First-principles data

GGA-PBE gives the Hf_Ti defect in ordered Zr₀.₅Ti₀.₅Si₂ (Amm2, orthorhombic) (1 in every 5 substituted) (remark: doubtful: it includes the strain energy of another functional's geometry) a ΔE_sub of 0.1 eV. HSE06@PBE predicts that the (10-10) surface of wurtzite CdSe (P63mc) (11.2 Å film) has an IP of 6.2 eV. In experiments on CdSe (wurtzite, P63mc), the ionisation energy is 6.62 eV (photothreshold). GGA-PBE predicts that the C_N defect (next to 1 In, 4 Sc and 1 Y) in yttrium scandium indium nitride (YScInN₃) (Imm2, orthorhombic) (-1% equibiaxial strain parallel to (100), C doping level 6.67%) (remark: doubtful: the moment doesn't fit the electron count, so bands are partly filled on this k-mesh) has a total spin moment per cell of 0.556 μ_B and a maximum local spin moment of 0.160 μ_B. GGA-PBEsol gives HfZrTiSiO8 (P2) (remark: doubtful: the cell and its end members may not have kept one structure) a HfZrTi₂O₈–HfZrSi₂O₈ mixing energy (P2 endmembers as reference) of -4.056 meV/atom. GGA-PBEsol predicts that WC-type NbN (P6̄m2, hexagonal) has a formation enthalpy of -1.4 eV/atom. Experiment gives NbN (phase not stated) a formation enthalpy of -59 kcal/mol (298 K). r²SCAN gives the Bi_As defect in Nb₂CAs MAX phase (P6₃/mmc, hexagonal) (1 in every 8 substituted) a ΔE_sub of 2.5 eV. GGA-PBEsol predicts that BaS3 (P-421m) has a lattice parameter along the a axis of 6.807 Å and a unit cell dimension c of 4.110 Å. In the lab, BaS3 (P-421m) shows a = 6.871, c = 4.168 Å (single crystal, X-ray diffraction). HSE predicts that a (112̄0)-oriented surface of Al₂NP (P3m1, trigonal) (10.5 Å slab) has a computed band gap Eg of 1.8 eV. r2SCAN+rVV10 predicts that the neutral V_N defect (next to 1 Nb and 4 Ti) in TiNbCN (P6̄m2, hexagonal) (simulation box of 36 atoms) has a DOS near EF (about ±0.4 eV) of 0.450 states/eV per atom. PET-OMat-S (machine-learned potential) gives a (110)-oriented surface of zinc-blende InN (7.1 Å slab) a specific surface energy of 1.3 J m-2. GGA-PBE predicts that MnFe₂ intermetallic (P3̄m1, trigonal) has an average volume per atom of 11 Å³ per atom. GGA-PBE gives Zr substituting for Na in NaCuAs (P63/mmc) (1 in 8) (remark: doubtful) a DOS near EF (about ±0.4 eV) of 0.439 states/eV per atom. PBE0@PBE gives wurtzite CdS (P63mc) a computed band gap Eg of 2.9 eV. In the lab, it shows a band gap of 2.4 eV (295 K). PBE+D3(BJ) gives a sheet of PdTiMoS6 (Cm) (3 layers) (remark: doubtful) a work function of 5.6 eV. GGA-PBE predicts that the neutral Se_W defect in ordered W₀.₅Mo₀.₅SeTe (P6̄m2, hexagonal) (simulation box of 24 atoms) has a total spin moment per cell of 0.000 μ_B and a maximum local spin moment of 0.000 μ_B. LDA gives hafnium tungsten nitride (HfWN) (P31m, trigonal) a lattice parameter along the a axis of 5.234 Å and a unit cell dimension c of 4.941 Å. revPBE predicts that the (001) surface of SnSe2 (Fd-3m) (11.1 Å film) has a computed band gap Eg of 0.3 eV. As measured, bulk SnSe2 (1T layered hexagonal (trigonal), P-3m1) has a band gap of 1.21 eV (77.6 K, scanning tunneling spectroscopy). LDA predicts that SnCN2H5I2Br (Pm) has an average volume per atom of 18 Å³ per atom. AM05 predicts that hexagonal close-packed Mg has a DOS near EF (about ±0.4 eV) of 0.381 states/eV per atom. r²SCAN gives Ba2SbVO6 (Pm) a DOS near EF (about ±0.4 eV) of 0.121 states/eV per atom, a degree of spin polarisation around EF of 64.64 % and a maximum local spin moment of 0.662 μ_B. r²SCAN gives the (100) surface of GdRuPdSi2 (I-4m2) (4.1 Å film) (remark: doubtful) a DOS near EF (about ±0.2 eV) of 0.575 states/eV per atom and a degree of spin polarisation around EF of 19.65 %. MACE-MPA-0 (machine-learned potential) predicts that Fe3Pt3Sb2As (P-6) (remark: doubtful: it relaxed to a cell whose proportions differ from the given one's by over 8%) has a highest Γ-point phonon frequency of the simulation cell of 210.2 cm-1. SevenNet-l3i5 (machine-learned potential) predicts that A15 Ta₃Sn has a formation enthalpy of 0.0 eV/atom. HSE06@PBE predicts that a (010)-oriented surface of AlBN₂ (Cm, monoclinic) (8.2 Å slab) has a computed band gap Eg of 3.2 eV. GGA-PBEsol predicts that a (0001)-oriented surface of Mn₃Pt intermetallic (P6₃/mmc, hexagonal) (4.0 Å slab) (remark: doubtful) has a work function of 5.2 eV. LDA predicts that NbSnS₃Se (Cm, monoclinic) has a computed band gap Eg of 0.0 eV. HSEsol gives the (11-20) surface of Ga2AlAsSb2 (P3m1) (8.6 Å film) an EA of 3.9 eV. r²SCAN predicts that a sheet of CdCl2 (R-3m) (5 layers) has an electron effective mass m* of 0.38 mₑ. GGA-PBE gives a (100)-oriented surface of WGeSi (P4/nmm, tetragonal) (9.8 Å slab) a work function of 4.7 eV. Stillinger-Weber (force field) predicts that ordered Hg₀.₈Zn₀.₂Se (R3m, rhombohedral) has a Voigt–Reuss–Hill shear modulus of 19.85 GPa, a Hill Young's modulus EH of 53.12 GPa, a c11 of 87.38 GPa, a c12 of 42.71 GPa, a c13 of 37.47 GPa and a c33 of 82.37 GPa. GGA-PBE predicts that a (110)-oriented surface of NaCl-type SrS (4.2 Å slab) has an IP of 4.6 eV. PBE+D3(BJ) predicts that a free-standing 2D crystal of ordered WS₁.₅Se₀.₅ (Pm, monoclinic) (N = 2 layers) (remark: doubtful) has an EA of 3.6 eV.